Task: estimate the HSE result for FLaS (No. 187).
Answer: calculated minimum vertical band gap 2.574 eV
As measured, FLaS (P4/nmm) has a band gap of 2.71 eV (powder, diffuse reflectance).

Task: estimate the DSH result for ordered Mg₀.₁₂₅Cd₀.₈₇₅S (No. 156).
Answer: calculated minimum vertical band gap 3.024 eV

Task: estimate the LDA result for Rb2ZnGeTe4 (I-42m).
Answer: calculated minimum vertical band gap 0.597 eV

Task: estimate the Hartree-Fock+SOC result for In₂Na₂S₃Te (No. 5).
Answer: calculated minimum vertical band gap 8.622 eV